Simulation summary

DFT-PBEsol predicts that orthorhombic AlB₃As₂P₂ (space group Fmm2, No. 42) has a theoretical band gap of 0.51 eV. DFT-PBEsol predicts that orthorhombic Ta₅Rh (space group Cmmm, No. 65) has a wavenumber of the lowest-lying optical phonon at the Brillouin zone centre (negative if imaginary) of 99.21 1/cm, an electron-phonon coupling parameter of 0.461 and a 300 K electron mean free path of 6.162 nm. Measurements on unstrained SiC (P63mc) find a volume of 10.34 Å³/atom (diffraction). mBEEF predicts that 2H-silicon carbide (space group P6₃mc, No. 186) (-1.5% [0001] uniaxial strain) has a volume per atom of 10.1 Å3/atom. DFT-PBEsol predicts that rhombohedral CaB₂HfO₆ (space group R3̄c, No. 167) has a C13 of 76.29 GPa, a C33 of 151.8 GPa, a C44 of 27.80 GPa, a Poisson's ratio (Voigt–Reuss–Hill average) of 0.327, a longitudinal wave speed cL in a polycrystal of 6.069 km s⁻¹ and a polycrystalline transverse sound velocity of 3.080 km s⁻¹. Experimentally, NdSF (tetragonal, PbFCl type, P4/nmm) has an optical gap of 2.6 eV (diffuse reflectance). DFT-HSE06 predicts that NdSF (space group Cmme) has a theoretical band gap of 2.09 eV. SCAN+rVV10 predicts that tetragonal Mn₄Al₃Si (space group P4/mmm, No. 123) ((001) plane strained biaxially by +0.75%) has a total magnetic moment per atom of 1.04 μ_B/atom. DFT-PBEsol predicts that trigonal ZrGeC₂ (space group P3m1, No. 156) has a K0 of 149 GPa. WC predicts that tetragonal Hf₂ZrAg (space group P4/mmm, No. 123) has a near-Fermi-level density of states (DOS, window half-width ≈ 0.2 eV) of 0.779 states/eV per atom and an average Fermi velocity of 3.059 10⁵ m/s. DFT-r2SCAN gives tetragonal LaCoBN (space group P4/nmm, No. 129) (remark: doubtful: two programs disagree under PBEsol) a c-axis length of 7.366 angstrom. optB88-vdW predicts that orthorhombic WRh₂ (space group Cmcm, No. 63) has a near-Fermi-level density of states (DOS, window half-width ≈ 0.2 eV) of 0.686 states/eV per atom. DFT-PBEsol predicts that orthorhombic In₅NAs₄ (space group Imm2, No. 44) has a K0 of 63 GPa. DFT-HSE06 predicts that rhombohedral Na₂InSbI₆ (space group R3, No. 146) has a volumetric mass density of 4.126 g cm⁻³, an average distance from each atom to its closest neighbor of 3.111 angstrom, a cell parameter a of 8.085 angstrom, a c-axis length of 22.26 angstrom and a Sb-site bond length averaged over the 6 nearest neighbours of 3.039 angstrom.